Na$_{3}$BrI$_{2}$ (I4/mmm, #139) was studied in DFT (r2SCAN), where its mean atomic volume equals 31.2 Å³ per atom.
Within DFT (r2SCAN), PdFe$_{3}$CuNi$_{2}$ (P1, #1) is found to have a mean atomic volume of 12.0 Å³ per atom.
Within DFT-PBEsol, Ca3Zn4 (Immm) is found to have a mean atomic volume of 23.4 Å³ per atom.
In4GeS3 (Pmmn) was studied in DFT-PBEsol, where its mean atomic volume equals 25.5 Å³ per atom.
Within PET-OMAD-S (machine-learned potential), TaNbV$_{10}$ (C2/m, #12) is found to have a mean atomic volume of 13.8 Å³ per atom.
Within DFT (r2SCAN), zircon-type EuCrO$_{4}$ is found to have a mean atomic volume of 14.3 Å³ per atom. Experimentally, it has a volume of 13.76 Å³/atom (diffraction).
Within SevenNet-l3i5 (machine-learned potential), YB$_{4}$ (P4/mbm, #127) is found to have a mean atomic volume of 10.2 Å³ per atom. As measured, it has a volume of 10.16 Å³/atom (diffraction).
Within hybrid DFT (HSE06), Mg2Si3O8 (C2/m) is found to have a mean atomic volume of 9.0 Å³ per atom.
RhPt2Zn (I4/mmm) was studied in PET-OMat-S (machine-learned potential), where its mean atomic volume equals 14.8 Å³ per atom.
Within PET-OMAD-S (machine-learned potential), Na$_{3}$GaH$_{6}$ (Fm$\bar{3}$m, #225) is found to have a mean atomic volume of 11.7 Å³ per atom.
LaFeSi$_{2}$ (P2$_{1}$/m, #11) was studied in DFT (r2SCAN), where its mean atomic volume equals 17.8 Å³ per atom.
MoTe$_{2}$ (P$\bar{6}$m2, #187) was studied in rVV10, where its mean atomic volume equals 28.8 Å³ per atom. Experiment gives MoTe2 (P63/mmc) a volume of 24.96 Å³/atom (diffraction).
Within DFT (r2SCAN), VMo$_{3}$Ge$_{8}$ (Immm, #71) is found to have a mean atomic volume of 14.9 Å³ per atom.
Within DFT-PBEsol, Ta$_{2}$Ag (P$\bar{1}$, #2) (remark: doubtful: it relaxed to a cell whose proportions differ from the given one's by over 8%) is found to have a mean atomic volume of 17.5 Å³ per atom.
Within DFT-PBEsol, Fe$_{8}$Pt$_{2}$NiPd (C2/m, #12) is found to have a mean atomic volume of 12.3 Å³ per atom.
SnSi (P2$_{1}$, #4) was studied in DFT (r2SCAN), where its mean atomic volume equals 24.5 Å³ per atom.
Within DFT (r2SCAN), CoGa2Al6 (Immm) is found to have a mean atomic volume of 17.0 Å³ per atom.
WGeAs (C2/m, #12) was studied in DFT-PBEsol, where its mean atomic volume equals 16.6 Å³ per atom.
Within SOGGA, Ta5VNi2 (P-4m2) is found to have a mean atomic volume of 15.3 Å³ per atom.
Sr4MgIn3 (R-3m) was studied in DFT (r2SCAN), where its mean atomic volume equals 34.0 Å³ per atom.
LN-type ZnTiO$_{3}$ was studied in DFT (LDA), where its mean atomic volume equals 9.9 Å³ per atom.
Within MACE-MPA-0 (machine-learned potential), TiAu$_{5}$Zn$_{4}$ (P4/mmm, #123) is found to have a mean atomic volume of 16.4 Å³ per atom.
WS$_{3}$ (P4/nmm, #129) was studied in DFT (r2SCAN), where its mean atomic volume equals 30.2 Å³ per atom.
Within DFT-PBEsol, NbTa4Mo (P-1) is found to have a mean atomic volume of 17.2 Å³ per atom.
Within DFT-PBEsol, Pt$_{12}$Si$_{3}$Ge (P$\bar{4}$2m, #111) is found to have a mean atomic volume of 14.6 Å³ per atom.
LaFeCoB$_{2}$ (I$\bar{4}$m2, #119) was studied in DFT (r2SCAN), where its mean atomic volume equals 13.4 Å³ per atom.
ZrSeTe (P2$_{1}$/m, #11) was studied in r2SCAN+D3(BJ), where its mean atomic volume equals 28.8 Å³ per atom.
Within DFT (r2SCAN), PdCu8 (I4/mmm) is found to have a mean atomic volume of 11.9 Å³ per atom.
Within SevenNet-0 (machine-learned potential), V$_{3}$Cr$_{3}$Pd$_{2}$ (R32, #155) is found to have a mean atomic volume of 13.2 Å³ per atom.
Ba3Bi2 (P-3m1) was studied in DFT-PBEsol, where its mean atomic volume equals 44.6 Å³ per atom.
MoOI$_{2}$Cl$_{2}$ (P1, #1) was studied in vdW-DF-C09, where its mean atomic volume equals 25.1 Å³ per atom.
GaSe (Cm, #8) was studied in rVV10, where its mean atomic volume equals 25.6 Å³ per atom. In experiments on GaSe (P63/mmc), the volume is 24.13 Å³/atom (diffraction).